{"formula": "NaAlSe2 (sodium aluminum selenide)", "sg": "I4/mcm", "xc": "LDA", "remark": "doubtful: it includes the strain energy of another functional's geometry", "heat of formation [eV atom⁻¹]": -1.03}
{"formula": "BaLaCuS3", "sg": "P21/m", "xc": "BEEF-vdW", "remark": "doubtful: it includes the strain energy of another functional's geometry", "heat of formation [eV atom⁻¹]": -1.80}
{"formula": "BeGeAs2", "sg": "I-42d", "xc": "PET-MAD-S 1.6 (machine-learned potential)", "heat of formation [eV atom⁻¹]": -0.24}
{"formula": "intermetallic Pt6Pd5Ga", "sg": "Immm", "xc": "PBEsol", "heat of formation [eV atom⁻¹]": -0.18}
{"formula": "intermetallic Ba4Mg5La", "sg": "P4/mmm", "xc": "SevenNet-0 (machine-learned potential)", "heat of formation [eV atom⁻¹]": -0.06}
{"formula": "LuLaO2 (lutetium lanthanum oxide)", "sg": "R-3m", "xc": "PBEsol", "heat of formation [eV atom⁻¹]": -2.97}
{"formula": "ZrSe2Br2", "sg": "P-1", "xc": "LDA", "remark": "doubtful: it includes the strain energy of another functional's geometry", "heat of formation [eV atom⁻¹]": -1.30}
{"formula": "Cd4PdZnPt6Y4", "sg": "Cm", "xc": "HSE06", "remark": "doubtful: it includes the strain energy of another functional's geometry", "heat of formation [eV atom⁻¹]": -0.94}
{"formula": "Cu2SiSe4", "sg": "I-42m", "xc": "PBEsol", "heat of formation [eV atom⁻¹]": -0.22}
{"formula": "Pt4Mg5Ga", "sg": "C2/m", "xc": "PBEsol", "heat of formation [eV atom⁻¹]": -0.66}
{"formula": "intermetallic TaPtNiCu", "sg": "I-4m2", "xc": "SevenNet-0 (machine-learned potential)", "heat of formation [eV atom⁻¹]": -0.37}
{"formula": "SrAg2Te2 (strontium silver telluride)", "sg": "P-3m1", "xc": "HSE06", "heat of formation [eV atom⁻¹]": -0.90}
{"formula": "Al2Co6Rh6NbTa", "sg": "Imm2", "xc": "HSE06", "heat of formation [eV atom⁻¹]": -0.10}
{"formula": "In5P3Sb2", "sg": "C2", "xc": "optPBE-vdW", "remark": "doubtful: it includes the strain energy of another functional's geometry", "heat of formation [eV atom⁻¹]": -0.14}
{"formula": "HfZr2Ti2N5 (hafnium zirconium titanium nitride)", "sg": "I4mm", "xc": "HSE06", "remark": "doubtful: it includes the strain energy of another functional's geometry", "heat of formation [eV atom⁻¹]": -1.77}
{"formula": "TaMoS4 (tantalum molybdenum sulfide)", "sg": "Pc", "case": "free-standing 2D crystal, 1L nanosheet", "xc": "rVV10", "heat of formation [eV atom⁻¹]": -0.96}
{"formula": "RhAsS", "sg": "P213", "xc": "PBEsol", "heat of formation [eV atom⁻¹]": -0.71}
{"formula": "Rb3Te2Se", "sg": "P3", "xc": "vdW-DF2", "heat of formation [eV atom⁻¹]": -0.97}
{"formula": "TiCr2MnO8 (titanium chromium manganese oxide)", "sg": "Cm", "xc": "r2SCAN+rVV10", "heat of formation [eV atom⁻¹]": -2.38}
{"formula": "CdK2GeSeS3", "sg": "Cm", "xc": "LDA", "remark": "doubtful: it includes the strain energy of another functional's geometry", "heat of formation [eV atom⁻¹]": -0.88}
{"formula": "FeSi2", "sg": "Cmce", "xc": "MACE-MPA-0+D3(BJ) (machine-learned potential)", "heat of formation [eV atom⁻¹]": -0.55, "measured": "formation enthalpy = -18.6 kcal/mol (298 K)"}
{"formula": "Si8P7N", "sg": "Cm", "xc": "PBEsol", "heat of formation [eV atom⁻¹]": -0.09}
{"formula": "intermetallic BaMgAg2In", "sg": "I-4m2", "xc": "GAM", "remark": "doubtful: it includes the strain energy of another functional's geometry", "heat of formation [eV atom⁻¹]": 0.01}
{"formula": "V3PtN (vanadium platinum nitride)", "sg": "C2/m", "xc": "vdW-DF-C09", "remark": "doubtful: it includes the strain energy of another functional's geometry", "heat of formation [eV atom⁻¹]": -0.95}
{"formula": "intermetallic WFe2Al", "sg": "P4/mmm", "xc": "optB86b-vdW", "remark": "doubtful: it includes the strain energy of another functional's geometry", "heat of formation [eV atom⁻¹]": -0.21}
{"formula": "Cs2CaSe2 (cesium calcium selenide)", "sg": "Ibam", "xc": "PBEsol", "heat of formation [eV atom⁻¹]": -1.43}
{"formula": "tetragonal SiS2", "sg": "I-42d", "xc": "MACE-MPA-0 (machine-learned potential)", "heat of formation [eV atom⁻¹]": -0.64, "measured": "SiS2 (Ibam): formation enthalpy = -250 kJ/mol (298 K, thermochemical tables)"}
{"formula": "LiMgPtSb", "sg": "F-43m", "xc": "HSE06", "remark": "doubtful: it includes the strain energy of another functional's geometry", "heat of formation [eV atom⁻¹]": -0.73}
{"formula": "intermetallic ZrTi5Fe4Cu2", "sg": "I4/mmm", "xc": "PBEsol", "heat of formation [eV atom⁻¹]": -0.27}
{"formula": "GaAlBe2Si2N6", "sg": "P1", "xc": "RPA@r2SCAN", "heat of formation [eV atom⁻¹]": -1.24}
{"formula": "CaB2SiO6", "sg": "R-3", "xc": "LDA", "remark": "doubtful: it includes the strain energy of another functional's geometry", "heat of formation [eV atom⁻¹]": -3.07}
{"formula": "TlAu3O6 (thallium gold oxide)", "sg": "C2/m", "xc": "r2SCAN+rVV10", "heat of formation [eV atom⁻¹]": -0.40}